| crystal | space group | case | experiment | functional | remark | result |
|---|---|---|---|---|---|---|
| RbAu$_3$PI | P3m1, No. 156 | +1.5% shear, axes [11$\bar{2}$0] and [0001] | - | LDA | doubtful: it relaxed to a cell whose proportions differ from the given one's by over 8% | energy relative to the unstrained cell 0.281 meV/atom; shear stress 0.223 GPa |
| carbon dioxide | P6$_2$22, No. 180 | - | CO2 (Pa-3): volume = 14.82 Å³/atom (150 K, diffraction) | r²SCAN | - | volume 8 Å³ per atom |